First-principles data

- SrCu3S3O (Pm): MACE-MPA-0 (machine-learned potential) Debye temperature (elastic) 234.0 K
- lanthanum orthotantalate (Cmc21, No. 36), -1.5% (100) biaxial strain: DFT (r2SCAN) lowest optical-branch frequency at the BZ center (negative for an imaginary mode) 38.30 cm⁻¹
- TiSi3C4 (R3m, No. 160): AM05 directionally averaged hole effective mass (harmonic mean) 0.738 m_0
- Zr2Pd3Ag (P4mm, No. 99): DFT (r2SCAN) density of states within about 0.4 eV of the Fermi energy 0.397 states/eV per atom, maximum zone-centre phonon frequency ω_max of the modelled cell 201.7 cm⁻¹
- In2GaAlP4 (Pm, No. 6), uniaxial strain ∥ [010]: -2%: PET-OMAD-S (machine-learned potential) lowest optical-branch frequency at the BZ center (negative for an imaginary mode) 48.11 cm⁻¹
- Li4Mg2Cd2BiSb3 (Fmm2, No. 42): DFT (r2SCAN) mass density 4.842 g/cm³, average nearest-neighbor distance ⟨dNN⟩ 2.884 Å, unit-cell parameter a 9.475 Å, unit-cell edge length b 9.476 Å, c lattice constant 13.38 Å, mean interatomic distance between bismuth and its 8 nearest neighbouring atoms 2.929 Å
- PtN2O2 (R-3m, No. 166): MACE-MPA-0+D3(BJ) (machine-learned potential) volume per atom 14.7 Å³ per atom
- MgPt2 (P-62m, No. 189): PET-OMAD-S (machine-learned potential) volume per atom 15.2 Å³ per atom
- WRuCoPt (Pmmm, No. 47), using the WRuCoNi cell parameters: DFT (PBEsol) computed energy band gap 0.00 eV
- Cu2SiS3 (Imm2, No. 44): MS1 conduction-band effective mass 0.41 m_0
- copper monoiodide (F-43m, No. 216), using the CuAt cell parameters: HSEsol computed lowest direct band-gap energy E_dir 2.367 eV; vs observed: unstrained CuI (F-43m): band gap = 3.0 eV (approximate)
- B5N4As (Imm2): DFT (r2SCAN) (remark: doubtful: two programs disagree under PBEsol) unit-cell parameter a 2.728 Å, unit-cell edge length b 13.81 Å
- alpha-cobalt metal (P63/mmc, No. 194): DFT (PBEsol) (remark: doubtful) average vF 3.469 10⁵ m/s
- In3AlN4 (P-43m, No. 215): PBE0 computed energy band gap 2.17 eV
- Ti2Pt2Ni2InAl (P-4m2, No. 115), uniaxial strain ∥ [001]: +0.5%: OFR2 volume per atom 14.5 Å³ per atom
- TaNbV2C2 (P3m1): DFT (PBEsol) ρλ figure of merit for basal-plane transport 26.71 10⁻¹⁶ Ω m², c-axis resistivity–mean free path product 26.25 10⁻¹⁶ Ω m², ν (Hill average) 0.332, longitudinal sound velocity vl (polycrystalline) 6.310 km/s, transverse elastic wave velocity in the polycrystal 3.164 km/s, Debye temperature (elastic) 458.9 K
- delafossite PdCoO2: PET-OMat-S (machine-learned potential) (remark: without LO-TO splitting) top zone-centre optical mode 684 cm⁻¹; vs observed: highest zone-centre phonon = 730 cm⁻¹ (delafossite, single crystal)
- InAl5P6 (R3, No. 146): GFN1-xTB (tight binding) K0 69 GPa
- VAu7 (Fm-3m, No. 225): hybrid DFT (HSE06) density of states within about 0.2 eV of the Fermi energy 0.316 states/eV per atom, electron spin polarization in an energy window around EF -1.72 %, largest atomic spin magnetic moment 2.666 μB
- TaRhNiMn (I-4m2, No. 119): DFT (PBEsol) total magnetic moment per atom 0.00 μB/atom
- IrPt2Cu (Pmmm, No. 47): DFT (PBEsol) density of states within about 0.2 eV of the Fermi energy 1.109 states/eV per atom, average vF 2.848 10⁵ m/s, arithmetic mean of the Voigt and Reuss shear moduli 97.22 GPa, VRH Young's modulus 261.2 GPa, ν (Hill average) 0.344, longitudinal sound velocity vl (polycrystalline) 4.610 km/s
- ZrTiAg (I4mm), -1% uniaxial strain along [100]: DFT (r2SCAN) volume per atom 19.1 Å³ per atom
- Mo2RhS2Se4 (P3m1, No. 156): r2SCAN+rVV10 (remark: without LO-TO splitting) top zone-centre optical mode 353 cm⁻¹
- CsLaTe2 (R3m), -1.2% uniaxial strain along [11-20]: hybrid DFT (HSE06) volume per atom 43.5 Å³ per atom
- AlTe (R-3m), +1.5% biaxial strain in the (0001) plane, other dimensions held: evGW0@r2SCAN computed energy band gap 1.85 eV
- Ag2SnTe3 (Cmc21): PET-OMat-S (machine-learned potential) formation energy -0.15 eV/atom
- Pt2Ge2TeS (P21, No. 4), under 20 GPa pressure: DFT (PBEsol) computed lowest direct band-gap energy E_dir 0.948 eV
- In2Al3As3Bi2 (R3m), on the lattice of In2Al3As3Sb2: DFT (r2SCAN) (remark: without LO-TO splitting) top zone-centre optical mode 350 cm⁻¹
- CaZrNb2B8 (Immm, No. 71): PET-OMat-S (machine-learned potential) lowest optical-branch frequency at the BZ center (negative for an imaginary mode) 196.6 cm⁻¹
- LaHfSbO6 (P312): revTPSS (remark: doubtful: it includes the strain energy of another functional's geometry) formation energy -2.76 eV/atom
- BaSn2Te3 (P-3m1, No. 164): DFT (r2SCAN) directionally averaged hole effective mass (harmonic mean) 0.201 m_0
- InGa2NAs2 (Imm2, No. 44), applied [100]–[001] shear of +3.38%: DFT (r2SCAN) density of states within about 0.2 eV of the Fermi energy 0.044 states/eV per atom, ΔE vs. the undeformed cell 4.025 meV/atom, tangential stress 1.908 GPa